[rev-vdW-DF2] Hf₂Sn₂PtTe₁₀ in P3m1, no. 156: energy of formation = -0.4 eV/atom
[DFT (PBE)] L21 MnRu₂Ge: energy of formation = -0.2 eV/atom
[DFT-LDA] Y₄Sb₂Te₃ in P4̄3m, no. 215 (remark: doubtful: it includes the strain energy of another functional's geometry): energy of formation = -0.7 eV/atom
[DFT-LDA] MnFeCo₃Ni₃ in R3̄m, no. 166 (remark: doubtful: it includes the strain energy of another functional's geometry): energy of formation = 0.0 eV/atom
[DFT (PBEsol)] Ag₅NS₄Cl₂ in Amm2, no. 38: energy of formation = 0.0 eV/atom
[LAK] Ba3ZrHf2O9 in P4/mmm (remark: doubtful: it includes the strain energy of another functional's geometry): energy of formation = -3.7 eV/atom
[WC] Ta₂MoWSi₈ in C222, no. 21 (remark: doubtful: it includes the strain energy of another functional's geometry): energy of formation = -0.4 eV/atom
[DFT-LDA] HfMoS₄ in P6̄m2, no. 187 (remark: doubtful: it includes the strain energy of another functional's geometry): energy of formation = -1.2 eV/atom
[DFT (PBE)] Hf2VNbSi4 in Pmmm: energy of formation = -0.3 eV/atom
[vdW-DF-C09] Ti₄Al₂CN in P3̄m1, no. 164 (remark: doubtful: it includes the strain energy of another functional's geometry): energy of formation = -1.1 eV/atom
[DFT (PBE)] BaSrHfTiO₆ in F4̄3m, no. 216: energy of formation = -3.2 eV/atom
[DFT (r2SCAN)] ZrCo₆Ge₃Si₃ in P6̄m2, no. 187: energy of formation = -0.3 eV/atom
[DFT-LDA] Li₂Ca in Fd3̄m, no. 227: energy of formation = 0.0 eV/atom; vs experimental value: Li2Ca (P63/mmc): formation enthalpy -8.701 kJ/mol, or -0.03006 eV/atom (solution calorimetry in liquid Sn)
[DFT (PBE)] Hf₄ZnPbC₂ in P6̄m2, no. 187: energy of formation = -0.6 eV/atom
[DFT (r2SCAN)] TaNb2AsO10 in Pm: energy of formation = -2.4 eV/atom
[PET-OMAD-S (machine-learned potential)] Pd₂ZnBi in Fm3̄m, no. 225: energy of formation = -0.3 eV/atom
[DFT-LDA] GeBi₂Sb₂S₇ in P3̄m1, no. 164: energy of formation = -0.4 eV/atom
[DFT-LDA] VNi₂ in I4/mmm, no. 139 (remark: doubtful: it includes the strain energy of another functional's geometry): energy of formation = -0.2 eV/atom
[optB88-vdW] GaAl6As6Bi in R3m: energy of formation = -0.5 eV/atom
[revPBE+D3(BJ)] Ca3BaO in Pm-3m: energy of formation = -0.8 eV/atom
[PET-OMat-S (machine-learned potential)] beta-MoSi2 in P6222: energy of formation = -0.4 eV/atom; vs experimental value: MoSi2 (I4/mmm): formation enthalpy -137.1 kJ/mol (298 K, combustion calorimetry)
[rev-vdW-DF2] Mn₂SbCl in P4mm, no. 99: energy of formation = 0.0 eV/atom
[PBE+D3] alpha-trigermanium tetranitride (remark: doubtful: it includes the strain energy of another functional's geometry): energy of formation = 0.0 eV/atom; vs experimental value: Ge3N4 (phase not stated): formation enthalpy -63 kJ/mol
[DFT-LDA] Tl₂SnF₆ in P3̄m1, no. 164 (remark: doubtful: it includes the strain energy of another functional's geometry): energy of formation = -2.4 eV/atom
[DFT (PBEsol)] BaCaHf₂O₆ in P4/mmm, no. 123: energy of formation = -3.3 eV/atom
[SevenNet-0 (machine-learned potential)] Ga₂AlP₂Sb in P3m1, no. 156: energy of formation = -0.3 eV/atom
[DFT (PBE)] TiMoC in R3m, no. 160: energy of formation = -0.4 eV/atom
[DFT (PBEsol)] InGaSbAs in R3m, no. 160: energy of formation = -0.1 eV/atom
[DFT (PBEsol)] GaP in P-6m2: energy of formation = 0.1 eV/atom; vs experimental value: GaP (F-43m): formation enthalpy -101 kJ/mol
[DFT (PBE)] TiMoAl₄ in Amm2, no. 38: energy of formation = -0.3 eV/atom
[DFT-LDA] HfVTaN₃ in P3m1, no. 156: energy of formation = -1.6 eV/atom
[DFT (PBEsol)] Ga₂AlAsSb₂ in P3m1, no. 156: energy of formation = -0.2 eV/atom